We ran r2SCAN on Sr2PtO2S2 (No. 139) and found that its density of states within about 0.2 eV of the Fermi energy is 0.446 states/eV per atom. We ran PBE on ordered Hf0.5Ti0.5O2 (No. 113) (-0.8% biaxial strain in the (110) plane) and found that its V/N is 12 Å^3/atom. When α-Si3N4 (No. 159) (+0.5% biaxial strain in the (11-20) plane) is calculated with MACE-MPA-0 (machine-learned potential), the V/N is 11 Å^3/atom. In experiments on unstrained Si3N4 (P31c), the volume is 10.49 Å³/atom (diffraction). When a nanosheet of VTe2 is calculated with PBE (remark: doubtful), the work function is 4.8 eV. When PaN (No. 225) is calculated with revTPSS, the formation energy per atom is -1.7 eV per atom. When AlB5N6 (No. 155) (-0.8% uniaxial strain along [11-20]) is calculated with GFN1-xTB (tight binding) (remark: doubtful: it relaxed to a cell whose proportions differ from the given one's by over 8%), the me* is 1.17 m₀. When wurtzite BN is calculated with PBEsol, the V/N is 6 Å^3/atom. As measured, BN (F-43m) has a volume of 5.91 Å³/atom (diffraction). We ran PBE on cubic perovskite YAlO3 (No. 221) and found that its hole effective mass (harmonic mean over directions) is 0.752 m₀, its G_VRH is 137.7 GPa, its isotropic Young's modulus in the Voigt–Reuss–Hill (VRH) scheme is 336.4 GPa, its elastic constant C11 is 368.7 GPa and its elastic constant C12 is 117.8 GPa. When K4BiAsO5 (No. 38) is calculated with MACE-MPA-0 (machine-learned potential) (remark: without LO-TO splitting), the highest-frequency Γ mode without LO–TO splitting is 751 cm^-1. When rock-salt InN (Fm-3m) is calculated with PBE, the polycrystalline P-wave velocity is 5.871 km/s, the S-wave velocity of the polycrystalline material is 3.362 km/s and the Debye temperature derived from elastic moduli is 472.6 K. Experiment gives InN (P63mc) a Debye temperature of 660 K (calorimetric, fit over narrow temperature range, heat capacity Debye fit). When CaCl2-type CaBr2 is calculated with LDA, the me* is 0.72 m₀. We ran PBE on BaCaTiNbO6 (P4mm) (at 5 GPa) and found that its V/N is 13 Å^3/atom. We ran PBE on sc As and found that its mass per unit volume is 6.119 g/cm^3, its mean nearest-neighbour (NN) spacing is 2.729 Å, its a-axis length is 2.729 Å and its mean bond length between the As site and its 6 nearest neighbours is 2.729 Å. Experiment gives As (gray arsenic (α), R-3m) a density of 5.73 g/cm³. When BeCd3S2Se2 (P3m1) is calculated with PW91, the calculated Eg (direct) is 0.922 eV. We ran r2SCAN on Co4Ni3Cu (Pmmm) (at 4 GPa) and found that its net magnetization is 1.2 Bohr magnetons per atom. We ran LDA on SnPbGe2 (No. 115) (+0.75% uniaxial strain along [100]) and found that its density of states within about 0.2 eV of the Fermi energy is 0.067 states/eV per atom, its strain energy is 0.366 meV/atom and its uniaxial stress σ (positive in tension) is 0.563 GPa.